At the DFT-HSE06 level, BiMg₄SbN₆ (Cm) shows a theoretical band gap of 2.0 eV.
According to DFT-HSE06, TiSi6C7 (R3m) has a theoretical band gap of 1.6 eV.
At the M08-SO level, Nb₂SrBa₃O₉ (P3̄m1) (+2.4% (0001) biaxial strain) shows a theoretical band gap of 7.2 eV.
At the DFT (LDA) level, PtW (Amm2) shows a theoretical band gap of 0.0 eV.
According to DFT-HSE06, Al₂BiLaO₆ (Imm2) (remark: doubtful: the result may owe much to the strain of another method's geometry) has a theoretical band gap of 4.7 eV.
At the OFR2 level, Al₂GaInN₃P (Pm) shows a theoretical band gap of 0.0 eV.
According to RS-DDH, Sn₂O₃ (P2₁/c) (-0.75% (001) biaxial strain) has a theoretical band gap of 2.3 eV.
According to DFT-HSE06, Cr₆S (P3̄1m) has a theoretical band gap of 0.0 eV.
At the DD-r²SCANH level, Cs2NaRhI4Br2 (C2/m) shows a theoretical band gap of 3.2 eV.
According to DFT-r2SCAN, ScInSb2Te6 (Imm2) has a theoretical band gap of 0.0 eV.
At the DFT-PBEsol level, Zn₃Cd₄S₅Te₂ (R3m) (+1% (0001) biaxial strain, out-of-plane dimension fixed) shows a theoretical band gap of 0.0 eV.
At the DFT-HSE06 level, ordered Sr₂Zn₀.₅Cd₀.₅As₂ (Cm) shows a theoretical band gap of 1.3 eV.
At the HISS level, SrSi2 (P-3m1) shows a theoretical band gap of 0.0 eV. In experiments on SrSi2 (SrSi2 type, P4332), the band gap is 0.04 eV (thermal gap from carrier density at 180-300 K, Hall carrier density).
According to TASK, ordered Cs₀.₅Rb₀.₅HS (Pm) (+0.75% (100) biaxial strain) has a theoretical band gap of 5.5 eV.
According to GW (G0W0@HSE06), RbKCa2Sb2 (P4mm) has a theoretical band gap of 2.6 eV.
At the AM05 level, Si (Ia3̄) shows a theoretical band gap of 0.0 eV. Measurements on it find a band gap of 0.03 eV (far-infrared transmission).